{"compound": "orthorhombic Hf₃FeIr₂", "space_group": "Cmmm, no. 65", "method": "r²SCAN", "⟨q_Bader⟩(Hf) [e]": 1.60, "⟨q_Bader⟩(Fe) [e]": -0.96, "⟨q_Bader⟩(Ir) [e]": -1.92}
{"compound": "orthorhombic Ti₄Sn₂N", "space_group": "Pbam, no. 55", "method": "r²SCAN", "ΔHf [eV/atom]": -0.81}
{"compound": "monoclinic Li₃GeF₇", "space_group": "Cm, no. 8", "method": "r²SCAN", "conduction-band effective mass along b [m_0]": 0.83, "effective electron mass at 2° to the ab-plane normal [m_0]": 0.90, "effective electron mass at 2° to the a direction [m_0]": 0.93}
{"compound": "cubic MnPd₇", "space_group": "Fm3̄m, no. 225", "method": "r²SCAN", "absorptive part of the interband relative permittivity at 3 eV": 11, "absorptive part of the interband relative permittivity at 5 eV": 6.2}
{"compound": "orthorhombic MgIrCu", "space_group": "Imma, no. 74", "method": "r²SCAN", "Cu–Cu nearest-neighbor distance [Å]": 2.42, "dNN(Ir–Cu) [Å]": 2.52, "dNN(Mg–Ir) [Å]": 2.90}
{"compound": "tetragonal CeTcAsN", "space_group": "P4/nmm, no. 129", "method": "r²SCAN", "wavelength of the reflectance dip [nm]": 480, "reflectivity at the dip wavelength [%]": 33}
{"compound": "monoclinic Na₆AtBr₅", "space_group": "C2/m, no. 12", "method": "r2SCAN+rVV10", "average electron effective mass [m_0]": 0.31}
{"compound": "RhPd2Pt", "space_group": "P4/mmm", "method": "r²SCAN", "ρλ product along the least favorable axis [×10⁻¹⁶ Ω m²]": 5.85, "degree of spin polarization of the current [%]": -6}
{"compound": "orthorhombic K₅TcO₄F₂", "space_group": "Amm2, no. 38", "method": "r2SCAN shifted to the HSE06 gap", "calculated absorption onset relative to the band gap [eV]": 0.21, "photon energy at which the direct absorption coefficient reaches 10 μm⁻¹ [eV]": 5.97, "α_direct at λ = 589 nm [per μm]": 0.00, "maximum theoretical PV efficiency for a 0.5-micrometer-thick absorber (direct absorption only) [%]": 5.9}
{"compound": "tetragonal NbNiAuAl", "space_group": "P4mm, no. 99", "method": "r²SCAN", "unscreened Drude plasma frequency ħω_p [eV]": 6.25, "lowest of the three principal unscreened plasma energies [eV]": 4.49, "lowest-energy plasmon [eV]": 15.92, "solar absorptance αs (opaque) [%]": 39, "visible light transmittance of a 10 nm film [%]": 28, "bandwidth of hyperbolic dispersion [eV]": 0.00}
{"compound": "Ag5InGa2", "space_group": "Immm", "method": "r²SCAN", "mean Ag Bader volume [Å³]": 18.1, "mean In Bader volume [Å³]": 20.4, "mean Ga Bader volume [Å³]": 16.1}
{"compound": "tetragonal ZnCrAsO₆", "space_group": "P4₂nm, no. 102", "method": "r2SCAN+U", "magnitude of the Cr quadrupole coupling constant [MHz]": 19.1, "highest Cr NQR frequency [MHz]": 9.75, "main component Vzz of the EFG tensor at As [×10²¹ V/m²]": -7.01, "electric field gradient asymmetry η at the arsenic nucleus": 0.13, "magnitude of the As quadrupole coupling constant [MHz]": 52.7, "highest As NQR frequency [MHz]": 26.4}
{"compound": "trigonal BaPtSbO₆", "space_group": "P312, no. 149", "method": "r²SCAN", "⟨q_Bader⟩(Ba) [e]": 1.71, "⟨q_Bader⟩(Pt) [e]": 1.82, "⟨q_Bader⟩(Sb) [e]": 2.99, "⟨q_Bader⟩(O) [e]": -1.09}
{"compound": "TlGeVI6", "space_group": "P312", "method": "r2SCAN+U+rVV10", "dNN(V–I) [Å]": 2.82, "dNN(Ge–I) [Å]": 2.89, "dNN(Tl–I) [Å]": 3.38}
{"compound": "orthorhombic W₂Ir₃B₅", "space_group": "Imm2, no. 44", "method": "r²SCAN", "11 component of the elastic stiffness tensor in Voigt notation [GPa]": 630, "12 component of the elastic stiffness tensor in Voigt notation [GPa]": 162, "13 component of the elastic stiffness tensor in Voigt notation [GPa]": 151, "22 component of the elastic stiffness tensor in Voigt notation [GPa]": 681, "23 component of the elastic stiffness tensor in Voigt notation [GPa]": 233, "33 component of the elastic stiffness tensor in Voigt notation [GPa]": 528}
{"compound": "orthorhombic BaBiSe₃", "space_group": "P2₁2₁2₁, no. 19", "method": "HSE06", "calculated Eg [eV]": 1.20, "experimental value": "band gap 0.9 eV (orthorhombic BaBiSe3 type, powder, 300 K, diffuse reflectance)"}